Computed values

We ran PET-OMat-S (machine-learned potential) on ordered Ge0.5Si2.5N4 [No. 82] and found that its volume is 10 Å³ per atom.
We ran PBEsol on iron zinc oxide (Fe5ZnO8) [No. 216] (-0.5% axial strain in the [111] direction) (remark: not the ground state) and found that its density of states within about 0.4 eV of the Fermi level is 0.751 states/eV per atom, its spin polarisation near the Fermi level is -94.43 %, its largest spin moment on one atom is 3.364 μB, its energy relative to the unstrained cell is 0.076 meV/atom and its uniaxial stress, positive in tension is -0.556 GPa.
When indium gallium nitride (InGa2N3) [No. 8] (biaxial ε_∥ = -3%, (001) plane) is calculated with PBEsol, the calculated smallest direct gap is 0.675 eV.
We ran SevenNet-0 (machine-learned potential) on CoRuGeSi [No. 31] and found that its shear modulus (Hill average) is 49.59 GPa, its Young's modulus (Hill average) is 134.3 GPa, its Poisson's ratio (Hill average) is 0.355, its longitudinal speed of sound in a polycrystal is 5.237 km/s, its transverse speed of sound in a polycrystal is 2.485 km/s and its elastic Debye temperature is 349.7 K.
We ran vdW-DF-C09 on intermetallic WRh [No. 187] and found that its bulk modulus is 318 GPa.
When ordered Si0.375Ge0.625 [No. 25] (biaxial ε_∥ = +1.5%, (100) plane) is calculated with GFN1-xTB (tight binding) (remark: without LO-TO splitting), the highest zone-center phonon is 377 cm⁻¹.
We ran PBEsol on a sheet of HfS2 (on the lattice of HfSe2) and found that its ionization energy is 6.6 eV.
When magnesium zinc oxide (MgZn5O6) [No. 8] (biaxial ε_∥ = -2.25%, (001) plane) is calculated with MACE-MPA-0+D3(BJ) (machine-learned potential), the energy relative to the unstrained cell is 6.465 meV/atom and the mean in-plane stress, positive in tension is -3.838 GPa.
When intermetallic Li2MgPb [No. 194] is calculated with WC, the formation energy is -0.2 eV per atom.
When cubic BaTiO3 [Pm-3m] (at 1.5 GPa) is calculated with rigid-ion Morse (force field), the volume is 13 Å³ per atom. Measurements on BaTiO3 (Pm-3m) at ambient pressure find a volume of 12.86 Å³/atom (diffraction).
When Zn5Se4Te [I-4m2] is calculated with PBE, the volume is 25 Å³ per atom.
When ordered Sn0.5Ge1.5SiN4 [No. 6] (biaxial ε_∥ = +2%, (001) plane) is calculated with PBEsol, the electron effective mass is 0.29 electron masses.
When strontium gadolinium tantalum oxide (SrGd2Ta2O9) [No. 36] is calculated with PBE+U, the magnetic moment is 0.0 μB per atom.
We ran PBEsol on Te5Se7 [P1] and found that its longest distance from Se to its first shell of neighbours is 2.699 Å.
We ran HSE06@PBE on WSSe [No. 160] and found that its calculated band gap is 1.3 eV. Measurements on WSSe (R3m) find an optical gap of 1.84 eV (film, 1 layer, photoluminescence band centre).
We ran PBE0@PBE on lithium indium oxide [No. 194] (at a pressure of 4 GPa) and found that its calculated band gap is 4.1 eV. When LiInO2 (tetragonal, I41/amd) at ambient pressure is measured, the band gap is 4.0 eV (powder, UV-vis diffuse reflectance).